Computed values

| crystal | case | theory | lowest optical phonon at the zone centre (negative if imaginary) [cm⁻¹] | mean electronic relative permittivity | long-wavelength refractive index (mean over directions) | expt. |
|---|---|---|---|---|---|---|
| ZnTe | +3% shear deformation between [001] and [110] | r2SCAN+D3(BJ)-ATM | 177.7 | 7.844 | 2.801 | unstrained ZnTe (F-43m): electronic permittivity = 7.28, refractive index = 3.1 (300 K, near band gap, long-wavelength side) |